{"compound": "hexagonal ordered Si0.5Ge0.5", "space_group": "P-6m2, #187", "system": "+0.8% [11-20] uniaxial strain", "method": "Tersoff (force field)", "energy relative to the unstrained structure [meV/atom]": 0.606, "longitudinal stress in uniaxial tension (+) or compression (−) [GPa]": 1.143}
{"compound": "wurtzite AlN", "space_group": "P63mc", "system": "+1% uniaxial strain along [0001]", "method": "PBEsol", "remark": "without LO-TO splitting", "top zone-centre optical mode [cm^-1]": 699, "observed": "AlN (F-43m): highest zone-centre phonon 646 cm⁻¹ (film, infrared spectroscopic ellipsometry)"}
{"compound": "Sn2SSe", "space_group": "Pmn21", "system": "+1% uniaxial strain along [001]", "method": "r2SCAN", "effective mass of electrons [mₑ]": 0.21}
{"compound": "trigonal In2NAs", "space_group": "P3m1, #156", "system": "+1% (0001) biaxial strain", "method": "r2SCAN", "DOS within ~0.2 eV of EF [states/eV per atom]": 0.159, "mean Fermi speed [10⁵ m/s]": 3.708}
{"compound": "orthorhombic perovskite CdSnO3", "method": "r2SCAN+D3(BJ)", "remark": "doubtful: it includes the strain energy of another functional's geometry", "total energy with respect to the R32 structure [meV/atom]": -45.07}
{"compound": "trigonal PbSi2", "space_group": "P3m1, #156", "system": "keeping the SnSi2 lattice", "method": "PBEsol", "DOS within ~0.4 eV of EF [states/eV per atom]": 0.172}
{"compound": "tetragonal Sr2ZrPbO6", "space_group": "P4/mmm, #123", "system": "keeping the Sr2ZrRuO6 lattice", "method": "PBE", "average nearest-neighbor distance [angstrom]": 2.195, "avg. NN distance at the Pb site (6 neighbors) [angstrom]": 2.050}
{"compound": "orthorhombic Zr2N2ClBr", "space_group": "Pmm2, #25", "system": "+0.8% (001) biaxial strain", "method": "PBE+D3(BJ)", "remark": "without LO-TO splitting", "top zone-centre optical mode [cm^-1]": 627}
{"compound": "orthorhombic CaZn2PSb", "space_group": "Pmmm, #47", "method": "PBEsol", "ρ_calc [g/cm^3]": 4.850, "average nearest-neighbor distance [angstrom]": 2.581, "lattice parameter a [angstrom]": 3.752, "lattice parameter b [angstrom]": 5.362, "cell parameter along the c axis [angstrom]": 5.506, "avg. NN distance at the Sb site (2 neighbors) [angstrom]": 3.009}
{"compound": "rhombohedral Ga7PAs6", "space_group": "R3m, #160", "system": "-3.6% (0001) biaxial strain", "method": "PBE", "effective mass of electrons [mₑ]": 0.04}
{"compound": "cubic MgCNi3", "space_group": "Pm-3m, #221", "method": "PBEsol", "DOS within ~0.2 eV of EF [states/eV per atom]": 0.880}
{"compound": "trigonal SrCd2Sb2", "space_group": "P-3m1, #164", "method": "PBE", "calculated band gap [eV]": 0.0}
{"compound": "monoclinic ordered Ge0.25Si0.75O2", "space_group": "C2/m, #12", "system": "-1% (100) biaxial strain", "method": "PBEsol", "hole effective mass (harmonic mean over directions) [mₑ]": 1.264, "energy relative to the unstrained structure [meV/atom]": 2.914, "mean in-plane normal stress in the tension-positive convention [GPa]": -5.304}
{"compound": "InAlO3", "space_group": "P63/mmc", "method": "PBE", "V/N [Å³/atom]": 11}
{"compound": "tetragonal La2NiSiO6", "space_group": "P4/mmm, #123", "method": "PBE", "remark": "not the ground state", "DOS within ~0.2 eV of EF [states/eV per atom]": 0.163, "spin polarization near the Fermi level [%]": -49.81, "largest atomic spin magnetic moment [μ_B]": 0.501}
{"compound": "trigonal TiZrCrN3", "space_group": "P3m1, #156", "method": "AM05", "magnetization M [Bohr magnetons per atom]": 0.0}
{"compound": "orthorhombic RbGaCrO4", "space_group": "Imm2, #44", "method": "PBE+U", "largest atomic spin magnetic moment [μ_B]": 2.000}
{"compound": "monoclinic ordered Si0.5Ge2.5N4", "space_group": "Pm, #6", "method": "LAK", "calculated band gap [eV]": 3.4}
{"compound": "tetragonal K2HgTiTe4", "space_group": "I-42m, #121", "method": "MACE-MPA-0+D3(BJ) (machine-learned potential)", "V/N [Å³/atom]": 33}
{"compound": "rhombohedral LaYGa2O6", "space_group": "R32, #155", "method": "MACE-MPA-0 (machine-learned potential)", "remark": "without LO-TO splitting", "top zone-centre optical mode [cm^-1]": 672}
{"compound": "orthorhombic Sr2ScNbO6", "space_group": "Amm2, #38", "method": "WC", "effective mass of electrons [mₑ]": 0.84}
{"compound": "tetragonal GeSi5", "space_group": "I-4m2, #119", "system": "-1.5% equibiaxial strain in (110), other strain components zero", "method": "PBEsol", "calculated band gap [eV]": 0.3}
{"compound": "tetragonal Mg2CdZnS4", "space_group": "I-42m, #121", "system": "-2.4% (001) biaxial strain", "method": "HSE06@PBE", "calculated band gap [eV]": 3.3}
{"compound": "monoclinic PdNi", "space_group": "C2/m, #12", "method": "PBEsol", "formation energy from the elements [eV/atom]": 0.0}
{"compound": "Sn2STe", "space_group": "P4/mmm", "system": "at 2 GPa", "method": "r2SCAN", "lowest optical-branch frequency at the BZ center (negative for an imaginary mode) [cm^-1]": -121.2}
{"compound": "chalcopyrite CuGaSe2", "space_group": "I-42d", "system": "-1% uniaxial strain along [001]", "method": "PET-OMAD-S+D3(BJ) (machine-learned potential)", "remark": "without LO-TO splitting", "top zone-centre optical mode [cm^-1]": 254, "observed": "unstrained CuGaSe2 (I-42d): highest zone-centre phonon 257 cm⁻¹ (polarised infrared reflectivity)"}
{"compound": "trigonal ordered Cd0.5Zn0.5Te", "space_group": "P3m1, #156", "system": "-0.75% [11-20] uniaxial strain", "method": "PET-MAD-S 1.6 (machine-learned potential)", "energy relative to the unstrained structure [meV/atom]": 0.257, "longitudinal stress in uniaxial tension (+) or compression (−) [GPa]": -0.343}
{"compound": "tetragonal MnO2", "space_group": "P42nm, #102", "method": "PBE", "effective mass of electrons [mₑ]": 1.35}
{"compound": "MgZnO2", "space_group": "R-3m", "system": "-1% biaxial strain in the (0001) plane", "method": "PBE", "energy relative to the unstrained structure [meV/atom]": 2.371, "mean in-plane normal stress in the tension-positive convention [GPa]": -3.810}
{"compound": "hexagonal Nb2W3C2N3", "space_group": "P-6m2, #187", "system": "-2% (0001) biaxial strain", "method": "r2SCAN", "V/N [Å³/atom]": 10}
{"compound": "Heusler MnCu2In", "method": "PW91", "V/N [Å³/atom]": 15, "observed": "volume 14.80 Å³/atom (diffraction)"}
{"compound": "orthorhombic Na2YTe2F", "space_group": "Cmmm, #65", "method": "PW91", "hole effective mass (harmonic mean over directions) [mₑ]": 0.680}